Simulation summary

PbTiSiO5 (Fmmm) was studied in DFT (r2SCAN), where its ΔE_f equals -2.66 eV/atom. Be2Fe(PO4)2 (P-4, #81) was studied in r²SCAN+U, where its calculated minimum vertical gap between the valence and conduction bands equals 3.21 eV. Within r²SCAN+rVV10, RbPbIO6 (P6322, #182) is found to have an incompressibility of 50 GPa. Rb2MgZnBr6 (P4/m) was studied in DFT (PBEsol), where its theoretical density equals 4.29 g/cc. monoclinic NaSbS2 (C2/c, #15) (carriers: both) was studied in a calculation of masses (PBEsol's bands fitted to HSE06's, with spin-orbit coupling), where its smallest principal electron effective mass (HSE06) equals 0.39 mₑ, its m_e* (HSE06, heaviest direction) equals 5.52 mₑ, its m*_DOS,e (HSE06) equals 1.02 mₑ, its assured conduction-band density of states effective mass at the HSE06 level equals 0.52 mₑ, its electron complexity factor (HSE06) equals 2.3 and its assured Fermi surface complexity factor for electrons from HSE06 equals 1.0. MgV2O4 (I41/a, #88) was studied in r²SCAN+U, where its theoretical density equals 4.22 g/cc. Experiment gives MgV2O4 (spinel, Fd-3m) a density of 4.246 g/cm³ (X-ray density). Within DFT (PBE), La3V4O12 (Pmmm) (no spin) is found to have a ΔE_f of -2.84 eV/atom. Within DFT (r2SCAN), Hf2NiGa8 (P4/mmm) is found to have a cell volume per atom of 16.2 Å³/atom. CaBe13 (Fm-3c, #226) was studied in r²SCAN+rVV10, where its theoretical density equals 1.95 g/cc, its signed distance to the hull of all other phases (positive above) equals -70 meV atom⁻¹, its cohesive energy equals 3.87 eV/atom and its DOS at the Fermi level equals 0.10 per eV per atom. As measured, CaBe13 (Fm-3c) has a density of 1.904 g/cm³ (X-ray density). SrI2 (R-3, #148) was studied in hybrid DFT (HSE06), where its calculated band gap equals 5.00 eV. PbFCl-type CaIF was studied in HSE06+D3, where its net magnetic moment μ equals 0.00 μB per atom. NaAuCl2 (C2/m, #12) was studied in HSE06+D3, where its calculated band gap equals 4.39 eV. Within DFT (PBE), Rb2KAlF6 (I4/m, #87) is found to have a calculated minimum vertical gap between the valence and conduction bands of 6.44 eV. Mn2Rh3Ge (I4/mmm, #139) was studied in r²SCAN+rVV10, where its cell volume per atom equals 13.7 Å³/atom. Cs3Rb3Au2(N3)4 (C2/m, #12) was studied in r²SCAN+rVV10, where its signed distance to the hull of all other phases (positive above) equals 30 meV atom⁻¹. Within DFT (r2SCAN), YPb (P4/mmm) is found to have a cell volume per atom of 28.0 Å³/atom. Within DFT (r2SCAN), Y12Pd2Tl3 (I4/mmm, #139) is found to have a ΔE_f of -0.41 eV/atom. Sc2Ni3As (P63/mmc, #194) was studied in DFT (r2SCAN), where its ΔE_f equals -0.71 eV/atom. Within r²SCAN+U, rutile TiO2 (P42/mnm, #136) is found to have a cell volume per atom of 10.4 Å³/atom. Experimentally, TiO2 (P42/mnm) has a volume of 10.39 Å³/atom (diffraction). Li2SnTeI2 (I4/mmm) was studied in hybrid DFT (HSE06), where its calculated band gap equals 0.52 eV. Rb4Fe4O7F2 (P321, #150) was studied in DFT (r2SCAN), where its cell volume per atom equals 19.4 Å³/atom. Within DFT (r2SCAN), NiCoO4 (P2/m, #10) is found to have a net magnetic moment μ of 0.00 μB per atom. Rb2CuAuBr6 (I4/mmm) was studied in r²SCAN+rVV10, where its theoretical density equals 5.02 g/cc, its signed distance to the hull of all other phases (positive above) equals -5 meV atom⁻¹ and its cohesive energy equals 2.87 eV/atom. PbBiO2F (P4/nmm, #129) was studied in an optimally tuned hybrid (PBE-based, with a spin-orbit correction), where its calculated lowest direct band gap minus fundamental band gap from the optimally tuned hybrid equals 0.25 eV.